Simulation summary

monoclinic wolframite ScNbO₄ was studied in r²SCAN's harmonic phonons, where its zero-point shift of the gap at a fixed lattice, with r2SCAN's phonons equals -584 meV and its shift of the gap at 300 K at a fixed lattice, with r2SCAN's phonons equals -673 meV.

Within r²SCAN, the (01-11) surface plane of Sc₂AgZn₁₆ (R3m, No. 160) is found to have a surface energy of 1.20 J/m2.

Na₂MgBr₄ (Pbam, No. 55) was studied in r²SCAN+rVV10, where its volume equals 26.1 Å³/atom.

Ga(NO₂)(NO₃)₄ (C2, No. 5) was studied in TASK, where its calculated band gap equals 2.35 eV.

SrMgO₂ (P3₁21, No. 152) (elements: metals) was studied in r²SCAN, where its energy of the cheapest swap of two unlike atoms equals 2.41 eV.

MgZn₃Se₄ (I-42m, No. 121) was studied in r²SCAN+rVV10, where its shear modulus equals 25 GPa and its Young's modulus equals 67 GPa.

Within r²SCAN, Na₂GaBO₄ (I-4, No. 82) is found to have an elongation of the equilibrium shape of 1.16, a flatness of the equilibrium shape of 1, a share of the equilibrium shape on its main form of face of 77 %, a mean surface energy of the equilibrium shape of 0.817 J/m², a formation energy of a 5 nm particle of -2.128 eV per atom and a sphericity of the equilibrium shape of 0.90.

Within r²SCAN, L12 Pd₃Pb is found to have a volume of 16.9 Å³/atom. In the lab, it shows a volume of 16.16 Å³/atom (diffraction).

K₃SnTe₃ (P2₁/c, No. 14) was studied in r²SCAN+rVV10, where its bulk modulus equals 16 GPa.

Within the study of doping limits (r²SCAN, against HSE06's band edges), AgZn₃InS₅ (P1, No. 1) is found to have a n-type doping limit below the conduction-band bottom of 0.62 eV and a p-type doping limit above the valence-band top of 0.73 eV.

Na₂P₂S₆ (P2₁/m, No. 11) was studied in r²SCAN, where its calculated band gap equals 2.39 eV.

CdSe (P3₂21, No. 154) was studied in r²SCAN+rVV10, where its density equals 6.57 g/cm³, its energy above competing phases equals 61 meV/atom and its cohesive energy equals 2.68 eV/atom. Experimentally, CdSe (P63mc) has a density of 5.66 g/cm³ and a cohesive energy of 2.46 eV per atom (Born-Haber cycle).

ZnAu₂SnTe₃S (Cc, No. 9) was studied in r²SCAN+rVV10, where its formation energy equals -0.19 eV/atom.

A v_O⁰ center in Ba₂Nb₂O₇ (C2/m, No. 12) was studied in r²SCAN, where its change of the net moment by a vacancy equals 0.00 μB.

K₃U₄O₁₂ (Im-3m, No. 229) was studied in r²SCAN, where its formation energy equals -3.21 eV/atom.

Within r²SCANh, Ga₈TaNb₇O₃₂ (Cm, No. 8) is found to have a formation energy of -2.60 eV/atom.

NbOBr₂Cl (P-42₁m, No. 113) was studied in r²SCAN+rVV10, where its volume equals 25.2 Å³/atom.

Ti3PdZn2 (P4mm) was studied in r²SCAN, where its calculated band gap equals 0.00 eV.

Within r²SCAN+rVV10, the (110) surface plane of Rh₂NbIn (Fm-3m, No. 225) is found to have a work function of 4.55 eV.

Within HSE, NaAlTe2 (I-42d) is found to have a formation energy of -0.83 eV/atom.

Within r²SCAN, the (0001) surface plane of Ho₂AuZn₁₆ (R3m, No. 160) (remark: on the HoZn3 side of (0001), C next to Ho, H to Ho and Zn) is found to have a barrier to splitting adsorbed CH4 in r2SCAN of 1.32 eV, a barrier to splitting gaseous CH4 in r2SCAN of 1.115 eV and a transition-state energy for splitting CH4 in r2SCAN of 1.12 eV.

The (101) surface plane of eta-Ta₂N₃ (Pnma, No. 62) was studied in r²SCAN, where its adsorption energy of whole H2 in r2SCAN equals -0.15 eV.

K2NiF4-type Ca₂GeO₄ (I4/mmm, No. 139) was studied in HSE, where its volume equals 11.6 Å³/atom. Measurements on Ca2GeO4 (Pnma) find a volume of 14.46 Å³/atom (295 K, diffraction).

The (010) surface plane of VFe₄ (Fmmm, No. 69) was studied in r²SCAN, where its surface energy equals 2.63 J/m2.

alpha-Se₄N₄ was studied in r²SCAN+rVV10, where its magnetic moment equals 0.00 μB/atom.

MgCdSe₂ (Pna2₁, No. 33) was studied in G0W0 from r²SCAN (with r²SCAN's spin-orbit coupling added), where its calculated excess of the least direct gap over the band gap by G0W0 with spin-orbit coupling equals 0.00 eV.

The (100) surface plane of CaCu₂Sn₂ (P4/nmm, No. 129) was studied in r²SCAN, where its surface energy equals 0.84 J/m2.

Within band alignment in G0W0 (on r²SCAN's bands), the (010) surface plane of AgGaSeS (Cc, No. 9) (atoms: as cut) is found to have an ionisation energy by G0W0 of 6.15 eV and an electron affinity by G0W0 of 4.23 eV.

Within r²SCAN, ThIrPt₂B (P4mm, No. 99) is found to have a density of 16.69 g/cm³, an energy above competing phases of 15 meV/atom, a cohesive energy of 7.07 eV/atom and a states at Fermi level of 0.13 per eV per atom.

LiAg₇Mg₁₆Ga₈Te₃₂ (I-42m, No. 121) was studied in HSEsol, where its calculated band gap with spin-orbit coupling equals 1.95 eV, its density equals 4.79 g/cm³ and its energy above competing phases equals 12 meV/atom.

Within r²SCAN, the (10-14) surface of ScHf5N6 (R-3m) (slab: large) is found to have an adsorption energy of F by r2SCAN of -3.086 eV.

Within r²SCAN, Gd₄Ni₃Bi₈ (P-42m, No. 111) is found to have a mean surface energy of the equilibrium shape of 0.73 J/m², a share of the equilibrium shape on its main form of face of 48 %, a flatness of the equilibrium shape of 1.03, an elongation of the equilibrium shape of 1, a sphericity of the equilibrium shape of 0.95 and a formation energy of a 5 nm particle of -0.405 eV per atom.